Simulation summary

* A15 V₃Rh: LDA electronic density of states near the Fermi level (within about 0.2 eV) 0.827 states/eV per atom
* LaZn (space group Pm-3m), -1.5% biaxial strain in the (110) plane: GGA-PBE electronic density of states near the Fermi level (within about 0.2 eV) 0.985 states/eV per atom, mean Fermi velocity ⟨vF⟩ 4.506 10⁵ m/s
* antiperovskite Ni₃CdN: GGA-PBEsol electronic density of states near the Fermi level (within about 0.2 eV) 0.643 states/eV per atom, free-carrier plasma energy averaged over all directions 3.378 eV, directionally averaged resistivity–mean free path product 13.96 10⁻¹⁶ Ω m²
* B2 MgAg (space group Pm-3m): LDA electronic density of states near the Fermi level (within about 0.2 eV) 0.269 states/eV per atom, mean Fermi velocity ⟨vF⟩ 12.80 10⁵ m/s
* face-centered cubic Pd, pressure: 4 GPa: GGA-PBE electronic density of states near the Fermi level (within about 0.2 eV) 2.055 states/eV per atom, mean Fermi velocity ⟨vF⟩ 3.009 10⁵ m/s
* ScB₂C₂ (space group P4/mbm), in the unit cell of YB₂C₂: GGA-PBEsol electronic density of states near the Fermi level (within about 0.2 eV) 0.223 states/eV per atom
* rock-salt ScP (space group Fm3̄m): RPBE electronic density of states near the Fermi level (within about 0.2 eV) 0.124 states/eV per atom, free-carrier plasma energy averaged over all directions 2.803 eV, directionally averaged resistivity–mean free path product 43.72 10⁻¹⁶ Ω m²
* hexagonal ReB₂, uniaxially strained by +1% along [0001], zero transverse strain: GGA-PBEsol electronic density of states near the Fermi level (within about 0.2 eV) 0.219 states/eV per atom, free-carrier plasma energy averaged over all directions 6.114 eV, ħω_p,ab 4.535 eV, ωp ∥ c 8.428 eV, directionally averaged resistivity–mean free path product 10.77 10⁻¹⁶ Ω m², (ρλ)_ab 17.17 10⁻¹⁶ Ω m²
* rhombohedral Sb (space group R-3m), -1% uniaxial strain along [1-100]: PBE+D3(BJ) (remark: doubtful) electronic density of states near the Fermi level (within about 0.2 eV) 0.099 states/eV per atom
* ε-Ti₂N: r2SCAN+SOC electronic density of states near the Fermi level (within about 0.2 eV) 0.452 states/eV per atom
* Ta (space group Im3̄m), biaxial ε∥ = +0.75%, (001) plane: GGA-PBE electronic density of states near the Fermi level (within about 0.2 eV) 1.363 states/eV per atom, mean Fermi velocity ⟨vF⟩ 5.813 10⁵ m/s, free-carrier plasma energy averaged over all directions 8.650 eV, ħω_p,ab 8.584 eV, ωp ∥ c 8.780 eV, directionally averaged resistivity–mean free path product 4.328 10⁻¹⁶ Ω m² [experiment: unstrained Ta (Im-3m): plasma energy 7.2 eV (295 K, Drude fit), plasma energy 6.2 eV]
* ReP2 (space group P63/mmc): GGA-PBE electronic density of states near the Fermi level (within about 0.2 eV) 0.452 states/eV per atom
* VSi₃ (space group I4/mmm): r²SCAN electronic density of states near the Fermi level (within about 0.2 eV) 0.686 states/eV per atom
* HfWTiC₃ (space group P3m1): GGA-PBEsol electronic density of states near the Fermi level (within about 0.2 eV) 0.265 states/eV per atom, Hill shear modulus 210.6 GPa, Hill Young's modulus EH 511.6 GPa, elastic modulus C11 569.2 GPa, elastic modulus C12 141.3 GPa, elastic modulus C13 183.1 GPa
* CrB (space group I4₁/amd), in the unit cell of WB: GGA-PBEsol electronic density of states near the Fermi level (within about 0.2 eV) 0.822 states/eV per atom
* LaRuSi₃ (space group I4mm): r²SCAN electronic density of states near the Fermi level (within about 0.2 eV) 0.353 states/eV per atom, free-carrier plasma energy averaged over all directions 4.261 eV, ħω_p,ab 3.831 eV, ωp ∥ c 5.011 eV, directionally averaged resistivity–mean free path product 17.00 10⁻¹⁶ Ω m², (ρλ)_ab 20.80 10⁻¹⁶ Ω m²
* infinite-layer CaCuO₂, biaxial ε∥ = +2%, (100) plane: PBE+D3(BJ) electronic density of states near the Fermi level (within about 0.2 eV) 0.181 states/eV per atom, mean Fermi velocity ⟨vF⟩ 6.570 10⁵ m/s, strain energy 5.238 meV/atom
* ordered Mo₀.₅W₀.₅N (space group P6̄m2): GGA-PBEsol electronic density of states near the Fermi level (within about 0.2 eV) 0.514 states/eV per atom, mean Fermi velocity ⟨vF⟩ 6.389 10⁵ m/s, free-carrier plasma energy averaged over all directions 7.817 eV, ħω_p,ab 7.393 eV, ωp ∥ c 8.602 eV, directionally averaged resistivity–mean free path product 5.514 10⁻¹⁶ Ω m²
* LaIn3 (space group Pm-3m), +4.5% uniaxial strain along [110], other dimensions held: GGA-PBEsol electronic density of states near the Fermi level (within about 0.2 eV) 0.525 states/eV per atom, mean Fermi velocity ⟨vF⟩ 5.759 10⁵ m/s, free-carrier plasma energy averaged over all directions 5.569 eV, directionally averaged resistivity–mean free path product 12.96 10⁻¹⁶ Ω m², uniaxial stress (+ tensile, − compressive) 3.857 GPa
* dhcp Ag, P63/mmc starting geometry: GGA-PBEsol electronic density of states near the Fermi level (within about 0.2 eV) 0.273 states/eV per atom, Hill shear modulus 34.30 GPa, Hill Young's modulus EH 93.78 GPa, Poisson's ratio (Voigt–Reuss–Hill average) 0.367, polycrystalline P-wave velocity 3.899 km s⁻¹, transverse wave speed cT in a polycrystalline solid 1.786 km s⁻¹ [experiment: Ag (Fm-3m): shear modulus 30.3 GPa (293 K, isotropic aggregate), Young's modulus 83 GPa (bulk reference value), transverse speed of sound 1600 m/s; Ag (fcc): longitudinal speed of sound 3650 m/s (mode not stated in source); Ag (fcc, Fm-3m): Poisson's ratio 0.37 (annealed)]
* Hf₂TiN₃ (space group P3̄m1), in the unit cell of Hf₂TiC₃: GGA-PBEsol electronic density of states near the Fermi level (within about 0.2 eV) 0.367 states/eV per atom, free-carrier plasma energy averaged over all directions 6.945 eV, ħω_p,ab 7.069 eV, ωp ∥ c 6.691 eV, directionally averaged resistivity–mean free path product 8.005 10⁻¹⁶ Ω m², (ρλ)_ab 7.437 10⁻¹⁶ Ω m²
* TaNb₂ (space group Fd3̄m): r²SCAN electronic density of states near the Fermi level (within about 0.2 eV) 0.706 states/eV per atom, Hill shear modulus 59.75 GPa, Hill Young's modulus EH 162.2 GPa, elastic modulus C11 281.7 GPa, elastic modulus C12 143.8 GPa, elastic modulus C44 54.30 GPa
* NbN (space group P6₃mc): GGA-PBEsol electronic density of states near the Fermi level (within about 0.2 eV) 0.289 states/eV per atom, mean Fermi velocity ⟨vF⟩ 3.287 10⁵ m/s, Hill shear modulus 49.82 GPa, Hill Young's modulus EH 139.9 GPa, energy relative to the P63/mmc phase 437.6 meV/atom, Poisson's ratio (Voigt–Reuss–Hill average) 0.404 [experiment: NbN (hexagonal epsilon-NbN, P63/mmc): shear modulus 200.5 GPa (ceramic, 300 K, ultrasonic interferometry), Poisson's ratio 0.272 (ceramic, 300 K, ultrasonic interferometry); NbN (ε, hexagonal, P63/mmc): Young's modulus 483.4 GPa]
* Ru₂CuAl (space group Fm3̄m): r2SCAN+SOC electronic density of states near the Fermi level (within about 0.2 eV) 1.143 states/eV per atom, mean Fermi velocity ⟨vF⟩ 3.612 10⁵ m/s